KNaZn3O4 (Cm) was studied in DD-RSH-CAM, where its calculated band gap equals 4.6 eV. SnCaBa2Se4 (P2/m, monoclinic) was studied in GAM, where its calculated band gap equals 1.7 eV. Within GW (G0W0@r2SCAN), SnAg2MgSe4 (I-4, tetragonal) is found to have a calculated band gap of 1.3 eV. Within DFT-HSE06, CoCr2 (Fd-3m, cubic) (-1% biaxial strain in the (111) plane) is found to have a calculated band gap of 0.0 eV. Within DFT-r2SCAN, Ti2W2GeSi (P4mm) is found to have a calculated band gap of 0.0 eV. Na3AgLi2Sb2 (P3m1) was studied in r2SCAN+D3(BJ), where its calculated band gap equals 0.6 eV. Ge3TaC (Pm-3m, cubic) was studied in HISS, where its calculated band gap equals 0.0 eV. Within HSE12, MgSe (R3m, rhombohedral) (-1.6% uniaxial strain along [1-100]) is found to have a calculated band gap of 4.0 eV. Experiment gives unstrained MgSe (zincblende, F-43m) a band gap of 4.0 eV. Within DFT-HSE06, VCsAs2 (Fd-3m, cubic) is found to have a calculated band gap of 0.0 eV. Within DFT-HSE06, PtLi2O3 (C2/m, monoclinic) (+2.25% uniaxial strain along [100], other dimensions held) is found to have a calculated band gap of 3.7 eV. Experiment gives unstrained PtLi2O3 (C2/m) a band gap of 2.3 eV (UV-visible reflectance). Within DFT-HSE06, AgNbZr2 (P4/mmm, tetragonal) is found to have a calculated band gap of 0.0 eV. Cu2HgSiS4 (I-42m) (on the lattice of Cu2HgGeS4) was studied in DFT (LDA), where its calculated band gap equals 0.3 eV. AgPS3 (Immm, orthorhombic) was studied in DFT (LDA) (remark: doubtful: it relaxed to a cell whose proportions differ from the given one's by over 8%), where its calculated band gap equals 0.2 eV. cubic perovskite TaKO3 (started as P4mm) was studied in DSH, where its calculated band gap equals 4.2 eV. In experiments on TaKO3 (Pm-3m), the band gap is 3.5 eV (perovskite). MoNbTi (Imma, orthorhombic) was studied in DFT-HSE06, where its calculated band gap equals 0.0 eV. InKS2 (I-4m2, tetragonal) was studied in DFT-HSE06, where its calculated band gap equals 2.7 eV. Sn2Au2Ca (I4/mmm, tetragonal) was studied in HISS, where its calculated band gap equals 0.0 eV. Within DFT-HSE06, Mg3HgS3Te (Pmm2) is found to have a calculated band gap of 1.6 eV. Within LC-ωPBE, wurtzite CdS (P63mc) (+1% uniaxial strain along [0001]) is found to have a calculated band gap of 7.0 eV. Experiment gives unstrained CdS (hexagonal (wurtzite), P63mc) a band gap of 2.44 eV (powder, UV-Vis diffuse reflectance). Within DFT-HSE06, Ag2O (Fm-3m, cubic) is found to have a calculated band gap of 0.0 eV. In the lab, Ag2O (Pn-3m) shows a band gap of 1.2 eV. BaMn2Sn2 (I4/mmm) was studied in PBEsol+SOC, where its calculated band gap equals 0.0 eV. InTi3 (Pm-3m, cubic) was studied in HISS, where its calculated band gap equals 0.0 eV. SbSeCl (C2/m, monoclinic) (+3% biaxial strain in the (100) plane) was studied in HSE06+D3, where its calculated band gap equals 1.4 eV. Within DD-PBE0, SbNS2F6 (C2/m, monoclinic) (at 2 GPa) is found to have a calculated band gap of 4.8 eV. Within WC, zinc-blende ZnS (F-43m) (-2% biaxial strain in the (111) plane) is found to have a calculated band gap of 2.0 eV. In the lab, unstrained ZnS (β, F-43m) shows a band gap of 3.6 eV (0 K). RuNb3CN3 (Pm, monoclinic) was studied in DFT-HSE06, where its calculated band gap equals 0.0 eV. β-TiAl2O5 (Cmcm, orthorhombic) was studied in DFT-HSE06, where its calculated band gap equals 4.7 eV. Within HSEsol, ordered ScZn0.25Cd0.75Sn (Imm2, orthorhombic) (remark: doubtful: it relaxed to a cell whose proportions differ from the given one's by over 8%) is found to have a calculated band gap of 0.0 eV. Within DD-r2SCANH, ordered YInSe1.5S1.5 (Cm, monoclinic) is found to have a calculated band gap of 2.0 eV. Within DFT (LDA), Sc2InN3 (Immm) (+3% uniaxial strain along [100]) is found to have a calculated band gap of 1.0 eV. InAl5SbAs5 (Cm, monoclinic) was studied in DFT-PBEsol (remark: doubtful: the gap is so narrow that the bands may be crossed or inverted), where its calculated band gap equals 0.1 eV. Within HSE03, AlNiCo2 (P4/mmm, tetragonal) is found to have a calculated band gap of 0.0 eV.